First-principles data

| Compound | Space group | Case | Theory | Remark | Result | lab value |
|---|---|---|---|---|---|---|
| CuSr2N2O8 | C2/m, monoclinic | - | DFT-r2SCAN | - | harmonic mean of the directional hole effective masses 1.464 mₑ; largest on-site spin moment 0.609 μ_B; median of the optical transition energies 10.16 eV | - |
| IrCo2CuAl4 | R-3m | - | PET-OMat-S (machine-learned potential) | - | lowest q = 0 optical phonon frequency ν_opt (minus sign if imaginary) 95.28 cm-1 | - |
| ordered In0.5Al0.5P | P-4m2, tetragonal | +3% uniaxial strain along [001], other dimensions held | GW (G0W0@PBE) | - | calculated VBM–CBM gap 2.16 eV | In0.5Al0.5P (alloy, F-43m): smallest direct gap 2.69 eV (film, 5 K) |
| HgAgSI | Pmma, orthorhombic | +1.6% biaxial strain in the (001) plane | PET-OMat-S (machine-learned potential) | - | V/N 31.3 Å³ per atom | unstrained HgAgSI (Pmma): volume 29.06 Å³/atom (diffraction) |
| Co2Cu3 | R-3m | - | DFT-r2SCAN | - | V/N 11.2 Å³ per atom | - |
| C14H30Cl2N4O8 | P1, triclinic | at 2 GPa | PET-MAD-S 1.6+D3(BJ) (machine-learned potential) | - | lowest q = 0 optical phonon frequency ν_opt (minus sign if imaginary) 38.08 cm-1 | - |
| Ni2PtSc3 | P4/mmm, tetragonal | - | DFT-HSE06 | - | lowest q = 0 optical phonon frequency ν_opt (minus sign if imaginary) 77.62 cm-1 | - |
| NbTaS | P4mm, tetragonal | - | HSE06+D3(BJ) | - | formation enthalpy -0.86 eV per atom | - |
| Sn2KAs2 | R-3m, rhombohedral | - | PET-MAD-S 1.6 (machine-learned potential) | - | bulk elastic modulus 37 GPa | - |
| Pt2TiW | Cmmm, orthorhombic | - | SevenNet-l3i5 (machine-learned potential) | - | lowest q = 0 optical phonon frequency ν_opt (minus sign if imaginary) 43.55 cm-1 | - |
| ordered W0.75Mo0.25O3 | Pmm2, orthorhombic | +1% biaxial strain in the (010) plane | DFT-PBEsol | - | V/N 14.1 Å³ per atom | - |
| InHgAsSe | R3m, rhombohedral | - | PET-OMat-S (machine-learned potential) | - | lowest q = 0 optical phonon frequency ν_opt (minus sign if imaginary) 28.27 cm-1 | - |
| Ni2LaGeSb | P4/nmm, tetragonal | - | PET-OMat-S (machine-learned potential) | - | lowest q = 0 optical phonon frequency ν_opt (minus sign if imaginary) 37.79 cm-1 | - |
| C6H4F8N2O6 | P-1 | at 2 GPa | DFT (LDA) | - | calculated VBM–CBM gap 4.11 eV | - |
| ZrAg3KSe2S2 | Cmm2, orthorhombic | +1% biaxial strain in the (001) plane | DFT-PBEsol | - | calculated E_g (direct) 1.665 eV | - |
| CsH (cesium hydride) | Pm-3m, cubic | +1% biaxial strain in the (111) plane | DFT-r2SCAN | - | harmonic mean of the directional hole effective masses 0.513 mₑ; strain energy per atom 0.316 meV atom⁻¹; average in-plane stress (tensile positive) 0.220 GPa | - |
| Bi5InBa2 | I4mm, tetragonal | - | PET-OMat-S (machine-learned potential) | - | V/N 34.9 Å³ per atom | - |
| VY3O6 | R3, rhombohedral | - | r2SCAN+D3(BJ)-ATM | - | largest on-site spin moment 1.659 μ_B | - |
| Sc4PSeS2 | Imma, orthorhombic | Imma order with 46% unlike pairs | DFT-r2SCAN | - | formation enthalpy -1.98 eV per atom | - |
| ordered CuGa0.5Al0.5O2 | P-3m1, trigonal | -0.8% biaxial strain in the (0001) plane | revTPSS | - | electron effective mass m* 0.53 mₑ | - |
| TaS2 (tantalum disulfide) | Fmm2, orthorhombic | - | HSE12 | - | calculated VBM–CBM gap 0.00 eV | - |
| InCu2Co3 | C2/m, monoclinic | - | SevenNet-0 (machine-learned potential) | - | V/N 12.8 Å³ per atom | - |
| ordered Mg0.2Hg0.8S0.6Te0.4 | R3m, rhombohedral | - | PET-OMat-S (machine-learned potential) | - | formation enthalpy -0.25 eV per atom | - |
| Al4In2As5P | P3m1, trigonal | - | GFN1-xTB (tight binding) | without LO-TO splitting | ω_max(Γ) 396 cm-1 | - |